First-principles data

Cl4CsK2Tl [#10], biaxial ε∥ = +1.5%, (010) plane | SCAN | computed minimum direct band gap 4.506 eV
C6H16Cu2N2O12 [#2], pressure: 1.5 GPa | r2SCAN+D3(BJ) | average volume per atom 8.3 Å^3/atom; vs experiment: C6H16Cu2N2O12 (P-1) at ambient pressure: volume 9.22 Å³/atom (293 K, diffraction)
NiAu4Cu3 [Pmmm] | PET-OMat-S (machine-learned potential) | formation enthalpy -0.03 eV per atom
As2Sn2Te5 [#164], biaxial ε∥ = -1%, (0001) plane | HSE06 (remark: doubtful) | computed minimum direct band gap 0.318 eV
CdClI [#12] | PBEsol+D3(BJ) (remark: doubtful) | hole effective mass (harmonic mean over directions) 0.703 m0
C26H10N4Te4 [#2] | rev-vdW-DF2 (remark: doubtful: the gap is so narrow that the bands may be crossed or inverted) | computed electronic band gap 0.02 eV
CoNbPt2 [#123] | r2SCAN | D(E) averaged from about 0.2 eV below to about 0.2 eV above EF 0.393 states/eV per atom | avg. Fermi velocity vF 2.908 10⁵ m/s | G_VRH 130.6 GPa | E_VRH 337.1 GPa | single-crystal elastic constant C11 399.3 GPa | single-crystal elastic constant C12 209.8 GPa
FePdSe4 [#2] | r2SCAN+rVV10 | D(E) averaged from about 0.4 eV below to about 0.4 eV above EF 0.580 states/eV per atom